Simulation summary

* Mg₆Ti₉N₁₆ (Cmcm): r2SCAN formation enthalpy -1.5 eV/atom
* orthorhombic AgInS₂: HSE06 calculated band gap 1.7 eV [measured: band gap = 1.98 eV (300 K, polarized electroreflectance)]
* FrPaO₃ (Pm-3m): r2SCAN+rVV10 net magnetic moment μ 0.0 μB/atom
* rock-salt SnS: r2SCAN+rVV10 formation enthalpy -0.4 eV/atom [measured: SnS (Pnma): formation enthalpy = -100 kJ/mol (298 K)]
* In₂TiO₅ (Cmcm): HSE06 net magnetic moment μ 0.0 μB/atom
* Nb₁₅MnC₁₆ (Im-3m), Mn at infinite dilution: r2SCAN enthalpy of solution of the dopant 0.77 eV, dopant solution energy at the solubility limit 0.89 eV, impurity relaxation volume Ω_rel -1.6 Å3, vacancy–solute binding energy Eb 0.31 eV
* MnFe₃NiAl₃ (R-3m): r2SCAN maximum local magnetic moment 3.00 μB, magnetic polarization J 0.68 T, magnitude of the spin polarization at the Fermi level 15 %, energetic preference for ferromagnetism over the lowest-lying alternative ordering -19 meV per magnetic atom
* Ga₃BO₆ (Pnma): r2SCAN+rVV10 volume 9 Å3/atom
* K2NaTlSn2O6 (Cm): r2SCAN mass density 5.95 g/cc, ΔE vs. competing phases 38 meV atom⁻¹, cohesive energy Ec 4.05 eV/atom
* Ti₃Ga₂N₂ (P6₃/mmc): r2SCAN bulk modulus B0 159 GPa
* LiHg₂InS₄ (I-4): r2SCAN+rVV10 G 16 GPa, tensile modulus 42 GPa
* BN (P63/mmc): r2SCAN electron effective mass m* 0.59 m_e